First-principles data

1. SrSb2S4 (R-3m): HSE06 theoretical Eg 1.42 eV
2. rhombohedral boron nitride: HSE06 theoretical Eg 5.44 eV [measured: optical gap 5.95 eV (3-layer polytype, 8 K, micro-photoluminescence)]
3. BiBa2TlS4 (C2/m): HSE06 theoretical Eg 1.96 eV
4. gold(III) oxide (Au2O3) (Fdd2): DD-r²SCANH with spin-orbit coupling theoretical Eg 2.34 eV
5. CrSI (P42/mmc): r²SCAN+rVV10 theoretical Eg 0.22 eV
6. Y2CBr2 (P-3m1): HSE06 theoretical Eg 1.54 eV
7. VNb5Te4 (P4/mmm): r²SCAN+rVV10 theoretical Eg 0.00 eV
8. zirconium germanate (ZrGeO4) (I41md): HSE06 theoretical Eg 3.79 eV
9. AlAu2Ca (P63/mmc): PBE theoretical Eg 0.00 eV
10. barium selenite (BaSeO3) (P21/m): HSE06 theoretical Eg 5.24 eV
11. K3P4F3 (P2/m): HSE06 theoretical Eg 1.24 eV
12. HgZnSe4C4N4 (I-4): r2SCAN theoretical Eg 2.62 eV